Calculated properties

formula	space group	system	functional	remark	result	experimental value
rhombohedral GaRh3Sm2	R-3m	-	r²SCAN	-	mean atomic volume 18.2 Å³ per atom	-
Y3Au4Al7	C2/m	-	r²SCAN	-	computed VBM–CBM gap 0.00 eV	-
rhombohedral In4S8Sn	R3m	(11-23) slab	r2SCAN+rVV10	-	γ_surf 0.44 J/m^2	-
orthorhombic BMoTa	Cmcm	-	r²SCAN	-	K0 287 GPa	-
tetragonal NiZn	-	-	r²SCAN	-	mean atomic volume 11.6 Å³ per atom	volume 12.19 Å³/atom (diffraction)
orthorhombic ordered Hg0.25Zn0.75O	Pmn2_1	lithium on the zinc site (LiZn)	the study of a defect (r2SCAN, against HSE06's band edges)	-	defect formation energy E_f (EF at midgap, most favorable chemical potentials) 1.30 eV	-
monoclinic F3InSn	Cm	-	r2SCAN+rVV10	-	shear modulus 8 GPa; modulus of elasticity in tension 19 GPa	-
tetragonal Ag4O4Si	P4_2/n	-	r²SCAN	-	density ρ 6.65 g/cm^3; energy above the lowest-energy combination of other phases -9 meV/atom; energy of cohesion 4.17 eV/atom	-
ZrTi4N6	Cmcm	-	r²SCAN	-	shear modulus 166 GPa; modulus of elasticity in tension 413 GPa	-
hexagonal MgMoN2	P6_3/mmc	-	r²SCAN	-	mean atomic volume 9.6 Å³ per atom	volume 9.68 Å³/atom (298 K, diffraction)
tetragonal BePd2Ti	P4/mmm	-	r²SCAN	-	K0 177 GPa	-
α-O7V2Zn2	-	neutral missing vanadium atom (Va_{V}), V-rich regime	r²SCAN	-	defect formation energy 12.10 eV	-
Ce2PbC2	C2/c	-	r2SCANh	-	ΔHf -0.54 eV/atom	-
rhombohedral InRu4Zr3	R-3m	-	r²SCAN	-	K0 193 GPa	-
LiTaTeO6	R3	(02-21) surface	r2SCAN+rVV10	-	γ_surf 1.60 J/m^2	-
CrICl2	C2/m	-	harmonic phonons (r2SCAN+U+rVV10, with PBEsol+U's Born charges)	-	lowest ω_opt(Γ) (r2SCAN+U, < 0 if imaginary) 60 cm^-1; ω_max(Γ) (r2SCAN+U, no LO-TO splitting) 349 cm^-1; minimum phonon frequency over cell-doubling q-points calculated with r2SCAN+U (negative values indicate imaginary modes) 19 cm^-1; frequency of the most unstable phonon mode from r²SCAN+U (negative, or 0 if all modes are stable) 0 cm^-1; highest lattice vibrational frequency from r2SCAN with a Hubbard U correction 362 cm^-1; ⟨ωph⟩ (r2SCAN+U) 181 cm^-1	-
tetragonal Al2AuNb	P4/mmm	-	r²SCAN	-	density ρ 8.88 g/cm^3; energy above the lowest-energy combination of other phases 39 meV/atom; energy of cohesion 4.70 eV/atom; density of states at the Fermi energy 0.30 per eV per atom	-
orthorhombic Nb4Si5V2	Ibam	-	r²SCAN	-	computed VBM–CBM gap 0.00 eV	-
monoclinic Al4Ba6O15Sc2	Cc	-	r²SCAN	-	ΔHf -3.23 eV/atom	-
tetragonal Al3B2Ru4	P4/mmm	(210) slab	r²SCAN	-	γ_surf 2.56 J/m^2	-
tetragonal MoO4Zr	I4_1/amd	-	a search for hops corrected in HSE06 (with a learned potential, which alone relaxed some or all structures)	here with no correction for the supercell's size	activation energy for oxygen migration by the vacancy mechanism along the most favourable path, calculated with HSE06 0.08 eV	-
orthorhombic CoThY2	Pnma	-	r²SCAN	-	mean atomic volume 26.8 Å³ per atom	-
trigonal Br3InK	P-3	(12-30) slab	r2SCAN+rVV10	-	γ_surf 0.24 J/m^2	-
Sc3Zr	Pm-3m	-	r²SCAN	-	density ρ 3.88 g/cm^3; energy of cohesion 4.36 eV/atom; density of states at the Fermi energy 1.503 per eV per atom	-
tetragonal NTa2Zr	P4/nmm	Ca in dilute solid solution	r²SCAN	-	solution enthalpy ΔH_sol of calcium 0.55 eV; enthalpy of solution of Ca at saturation 0.59 eV; change in supercell volume due to one Ca atom 3.7 Å³	-
Mg2Pt3In	Cmmm	neutral Mg vacancy, Mg-rich	r²SCAN	-	defect formation energy 2.16 eV	-
monoclinic Mo2P3	C2/m	-	r²SCAN	-	shear modulus 96 GPa; modulus of elasticity in tension 228 GPa	-
orthorhombic Ga4Ge4La3	Immm	(001) slab	r2SCAN+rVV10	perhaps lowered by a distortion	γ_surf 0.82 J/m^2	-
tetragonal ordered Ge0.25Si0.75	P-4m2	(101) slab	r²SCAN	may be polar	γ_surf 1.49 J/m^2	-
fluorite-type In2Pt	-	-	r²SCAN	-	formation energy E_f of the most favorable swap defect between two different elements 2.59 eV	-
tetragonal As16CaSn8Zn7	I-4	-	HSEsol	-	computed VBM–CBM gap 0.71 eV	-
monoclinic Bi2Pd2Sr	P2_1/m	-	r2SCAN+rVV10	another defect is cheaper	formation energy E_f of the most favorable swap defect between two different elements 1.56 eV	-